{"compound": "AlAuMo", "space_group": "P4₁22, no. 91", "method": "r²SCAN", "shear modulus μ [GPa]": 32, "Young's modulus (Y) [GPa]": 90}
{"compound": "Cu₃KS₂", "space_group": "P3̄m1, no. 164", "method": "the learned potential PET-MAD, at its own relaxed structure and not DFT's", "V_0 (MLIP-relaxed structure) [A^3/atom]": 22.90, "ML-potential energy of formation for structures optimised with the same potential [eV atom⁻¹]": -0.598, "ΔE_MLIP vs. competing phases (all phases MLIP-relaxed) [meV atom⁻¹]": -10, "expt.": "Cu3KS2 (C2/m): volume 18.23 Å³/atom (diffraction)"}
{"compound": "BrF₂Tl₃", "space_group": "P4mm, no. 99", "method": "HSEsol", "E_form [eV atom⁻¹]": -1.39}
{"compound": "KSnP", "space_group": "P3m1", "method": "HSEsol", "E_form [eV atom⁻¹]": -0.38}
{"compound": "I₂LuO₂Y", "space_group": "R3m, no. 160", "method": "r2SCAN+rVV10", "V/N [A^3/atom]": 22.8}
{"compound": "K₂O₅Si₂", "space_group": "Cccm, no. 66", "method": "r²SCAN", "mass density [g/cm3]": 2.39, "energy relative to competing phases [meV atom⁻¹]": 40, "cohesive energy of the solid [eV atom⁻¹]": 5.50, "expt.": "K2O5Si2 (phase not stated): density 2.456 g/cm³ (298 K)"}
{"compound": "Ga₂Ge₄Mn₆Sc", "space_group": "P6/mmm, no. 191", "method": "r²SCAN", "mass density [g/cm3]": 7.14, "energy relative to competing phases [meV atom⁻¹]": 57, "cohesive energy of the solid [eV atom⁻¹]": 3.68, "DOS at E_F [per eV per atom]": 0.45}
{"compound": "Cl₄OOs", "space_group": "I4, no. 79", "method": "PBE", "V/N [A^3/atom]": 34.1}